DFT results

We ran DFT (PBEsol) on LuLa₅O₉ in R3 and found that its crystallographic density Dx is 7.288 g/cc, its average nearest-neighbor distance ⟨dNN⟩ is 2.334 Å, its lattice parameter a is 6.673 Å, its cell length c is 17.96 Å and its average Lu-site bond length (4 nearest neighbors) is 2.184 Å.
We ran DFT (PBEsol) on ordered Ba₀.₅Sr₀.₅TaO₃ in Amm2 and found that its crystallographic density Dx is 8.554 g/cc, its average nearest-neighbor distance ⟨dNN⟩ is 2.163 Å, its lattice parameter a is 7.717 Å, its b is 3.159 Å, its cell length c is 10.88 Å and its average Ta-site bond length (6 nearest neighbors) is 2.064 Å.
Experimentally, ZrO2 (P42/nmc) has a density of 6.1 g/cm³ (tetragonal, theoretical density) and a = 5.11 Å (tetragonal, face-centred fluorite-type cell). When ZrO2 in P42/nmc is calculated with DFT (PBE), the crystallographic density Dx is 5.905 g/cc, the average nearest-neighbor distance ⟨dNN⟩ is 2.080 Å, the lattice parameter a is 3.623 Å, the cell length c is 5.280 Å and the average Zr-site bond length (4 nearest neighbors) is 2.080 Å.
In the lab, FeS2 (Pa-3) shows a density of 5.1 g/cm³ (pyrite, specific gravity of mineral) and a = 5.417 Å (pyrite). When cubic FeS₂ is calculated with DFT (r2SCAN), the crystallographic density Dx is 5.050 g/cc, the average nearest-neighbor distance ⟨dNN⟩ is 2.182 Å, the lattice parameter a is 5.404 Å and the average Fe-site bond length (6 nearest neighbors) is 2.259 Å.
When ordered In₀.₅Ga₀.₅ in Pm-3m is calculated with DFT (PBEsol), the crystallographic density Dx is 6.973 g/cc, the average nearest-neighbor distance ⟨dNN⟩ is 3.056 Å, the lattice parameter a is 3.529 Å and the minimum distance from Ga to any other atom is 3.056 Å.
We ran DFT (PBEsol) on TmNiAs in F-43m and found that its crystallographic density Dx is 9.341 g/cc, its average nearest-neighbor distance ⟨dNN⟩ is 2.595 Å, its lattice parameter a is 5.992 Å and its average As-site bond length (4 nearest neighbors) is 2.595 Å.
We ran PBE+D3(BJ) on Sn₃NbS₂Se₆ in P3m1 and found that its crystallographic density Dx is 5.767 g/cc, its average nearest-neighbor distance ⟨dNN⟩ is 2.649 Å, its lattice parameter a is 3.707 Å, its cell length c is 23.88 Å and its average Nb-site bond length (6 nearest neighbors) is 2.597 Å.
When TaLuS2 in P-6m2 is calculated with DFT (PBE), the crystallographic density Dx is 8.261 g/cc, the average nearest-neighbor distance ⟨dNN⟩ is 2.544 Å, the lattice parameter a is 3.394 Å, the cell length c is 8.464 Å and the average Lu-site bond length (2 nearest neighbors) is 2.683 Å.
When Si (cubic, Fd-3m) is measured, the density is 2.33 g/cm³ (298 K). We ran DFT (r2SCAN) on Si in Pm-3m and found that its crystallographic density Dx is 2.893 g/cc, its average nearest-neighbor distance ⟨dNN⟩ is 2.526 Å, its lattice parameter a is 2.526 Å and its average Si-site bond length (6 nearest neighbors) is 2.526 Å.
We ran DFT (PBEsol) on SnCd₂S₂Se in Imm2 and found that its crystallographic density Dx is 6.153 g/cc, its average nearest-neighbor distance ⟨dNN⟩ is 2.744 Å, its lattice parameter a is 3.957 Å, its b is 5.630 Å, its cell length c is 11.79 Å and its average Cd-site bond length (6 nearest neighbors) is 2.774 Å.
In the lab, HfSi (Pnma) shows a density of 10.28 g/cm³ (X-ray). We ran DFT (PBEsol) on HfSi in Cmcm and found that its crystallographic density Dx is 8.806 g/cc, its average nearest-neighbor distance ⟨dNN⟩ is 2.696 Å, its lattice parameter a is 3.689 Å, its b is 6.370 Å, its cell length c is 6.630 Å and its average Hf-site bond length (10 nearest neighbors) is 3.017 Å.
In the lab, Sn (white (β), I41/amd) shows a density of 7.28 g/cm³ (298 K). We ran DFT (PBEsol) on simple cubic Sn and found that its crystallographic density Dx is 7.111 g/cc, its average nearest-neighbor distance ⟨dNN⟩ is 3.026 Å, its lattice parameter a is 3.026 Å and its average Sn-site bond length (6 nearest neighbors) is 3.026 Å.
When antifluorite Ca₂Ge (biaxially strained by +1.5% in the (001) plane) is calculated with DFT (PBE), the crystallographic density Dx is 2.641 g/cc, the average nearest-neighbor distance ⟨dNN⟩ is 3.148 Å, the minimum distance from Ca to its nearest neighbors is 3.148 Å, the maximum first-shell Ca–neighbour separation r_max is 3.148 Å and the out-of-plane strain normal to (001) is -0.452 %.
We ran DFT (PBE) on AuAgLi₂ in Fm-3m and found that its crystallographic density Dx is 8.535 g/cc, its average nearest-neighbor distance ⟨dNN⟩ is 2.721 Å, its lattice parameter a is 6.283 Å and its average Au-site bond length (8 nearest neighbors) is 2.721 Å.
Measurements on Ru4CeP12 (Im-3) find a = 8.038 Å (filled skutterudite). When skutterudite Ru₄CeP₁₂ is calculated with DFT-LDA, the crystallographic density Dx is 6.004 g/cc, the average nearest-neighbor distance ⟨dNN⟩ is 2.355 Å, the lattice parameter a is 7.973 Å and the average Ru-site bond length (6 nearest neighbors) is 2.319 Å.
We ran DFT (PBE) on BiAgLi₂ in Cmcm and found that its crystallographic density Dx is 6.295 g/cc, its average nearest-neighbor distance ⟨dNN⟩ is 2.846 Å, its lattice parameter a is 8.241 Å, its b is 7.600 Å, its cell length c is 5.571 Å and its average Bi-site bond length (10 nearest neighbors) is 3.013 Å.
We ran DFT (PBEsol) on ordered Ga₀.₅Al₀.₅N in Pm and found that its crystallographic density Dx is 5.848 g/cc, its average nearest-neighbor distance ⟨dNN⟩ is 2.051 Å, its lattice parameter a is 5.067 Å, its b is 2.925 Å, its cell length c is 7.168 Å and its β (conventional cell) is 90.00 deg.
When Cu₃VTi₂ in P3m1 is calculated with DFT-LDA, the crystallographic density Dx is 7.348 g/cc, the average nearest-neighbor distance ⟨dNN⟩ is 2.553 Å, the lattice parameter a is 2.572 Å, the cell length c is 13.31 Å and the average V-site bond length (12 nearest neighbors) is 2.638 Å.
Experiment gives WO2 (P21/c) a density of 10.8 g/cm³. We ran DFT (PBEsol) on rutile WO₂ in P4₂/mnm and found that its crystallographic density Dx is 10.92 g/cc, its average nearest-neighbor distance ⟨dNN⟩ is 1.966 Å, its lattice parameter a is 4.954 Å, its cell length c is 2.675 Å and its average W-site bond length (6 nearest neighbors) is 2.013 Å.
We ran DFT (PBEsol) on ordered AlP₀.₂₅As₀.₅Sb₀.₂₅ in Amm2 and found that its crystallographic density Dx is 3.594 g/cc, its average nearest-neighbor distance ⟨dNN⟩ is 2.442 Å, its lattice parameter a is 4.062 Å, its b is 8.133 Å, its cell length c is 11.48 Å and its average Al-site bond length (4 nearest neighbors) is 2.490 Å.
When Na2SO4 (Fddd) is measured, the density is 2700 kg/m³ (323 to 373 K) and a = 5.868, b = 9.829, c = 12.302 Å (diffraction, on the paper's own axes). We ran PBE+D3(BJ) on Na₂SO₄-V and found that its crystallographic density Dx is 2.686 g/cc, its average nearest-neighbor distance ⟨dNN⟩ is 1.731 Å, its lattice parameter a is 5.856 Å, its b is 9.745 Å, its cell length c is 12.31 Å and its average Na-site bond length (2 nearest neighbors) is 2.327 Å.
We ran DFT (PBEsol) on ordered Cd₀.₂Mg₀.₈S in P3m1 and found that its crystallographic density Dx is 2.674 g/cc, its average nearest-neighbor distance ⟨dNN⟩ is 2.455 Å, its lattice parameter a is 4.047 Å, its cell length c is 32.40 Å and its average Mg-site bond length (4 nearest neighbors) is 2.451 Å.
When Zr₂Ti in P6₃/mmc is calculated with DFT (PBE), the crystallographic density Dx is 5.858 g/cc, the average nearest-neighbor distance ⟨dNN⟩ is 2.941 Å, the lattice parameter a is 5.706 Å, the cell length c is 9.262 Å and the average Zr-site bond length (6 nearest neighbors) is 2.869 Å.
We ran DFT (PBEsol) on NbHf₂GeO₈ in C2/m and found that its crystallographic density Dx is 8.787 g/cc, its average nearest-neighbor distance ⟨dNN⟩ is 2.110 Å, its lattice parameter a is 11.67 Å, its b is 3.518 Å, its cell length c is 6.074 Å and its β (conventional cell) is 99.58 deg.
We ran DFT (PBE) on Ta₃SbO₁₀ in Amm2 and found that its crystallographic density Dx is 5.568 g/cc, its average nearest-neighbor distance ⟨dNN⟩ is 1.890 Å, its lattice parameter a is 7.160 Å, its b is 7.191 Å, its cell length c is 9.552 Å and its average Sb-site bond length (5 nearest neighbors) is 1.947 Å.
We ran DFT (PBE) on ordered Ti₀.₅Zr₀.₅SiO₄ in I-4m2 and found that its crystallographic density Dx is 4.214 g/cc, its average nearest-neighbor distance ⟨dNN⟩ is 1.713 Å, its lattice parameter a is 6.532 Å, its cell length c is 5.972 Å and its average Ti-site bond length (8 nearest neighbors) is 2.141 Å.
As measured, InAg2Li (Fm-3m) has a = 6.57 Å (diffraction). We ran DFT (PBEsol) on Heusler InAg₂Li and found that its crystallographic density Dx is 8.146 g/cc, its average nearest-neighbor distance ⟨dNN⟩ is 2.817 Å, its lattice parameter a is 6.505 Å and its average In-site bond length (8 nearest neighbors) is 2.817 Å.
We ran DFT (PBEsol) on SnInRh₂La in I4mm and found that its crystallographic density Dx is 8.882 g/cc, its average nearest-neighbor distance ⟨dNN⟩ is 2.749 Å, its lattice parameter a is 4.431 Å, its cell length c is 11.01 Å and its average Sn-site bond length (5 nearest neighbors) is 2.621 Å.
We ran DFT (PBEsol) on AsGaSc₂N₄ in Pm and found that its crystallographic density Dx is 4.596 g/cc, its average nearest-neighbor distance ⟨dNN⟩ is 1.941 Å, its lattice parameter a is 5.330 Å, its b is 3.166 Å, its cell length c is 6.224 Å and its β (conventional cell) is 91.59 deg.
As measured, LuVO4 (zircon type, I41/amd) has a density of 6.23 g/cm³. When LuVO4 in P21 is calculated with DFT (PBE), the crystallographic density Dx is 6.878 g/cc, the average nearest-neighbor distance ⟨dNN⟩ is 1.878 Å, the lattice parameter a is 5.221 Å, the b is 5.099 Å, the cell length c is 5.337 Å and the β (conventional cell) is 99.89 deg.
We ran DFT (PBE) on Heusler Ni₂MnSi and found that its crystallographic density Dx is 7.204 g/cc, its average nearest-neighbor distance ⟨dNN⟩ is 2.466 Å, its lattice parameter a is 5.696 Å and its average Ni-site bond length (8 nearest neighbors) is 2.466 Å.
We ran DFT (PBEsol) on PbSiSb₂ in P3m1 and found that its crystallographic density Dx is 6.236 g/cc, its average nearest-neighbor distance ⟨dNN⟩ is 2.778 Å, its lattice parameter a is 4.675 Å, its cell length c is 6.737 Å and its average Sb-site bond length (8 nearest neighbors) is 3.246 Å.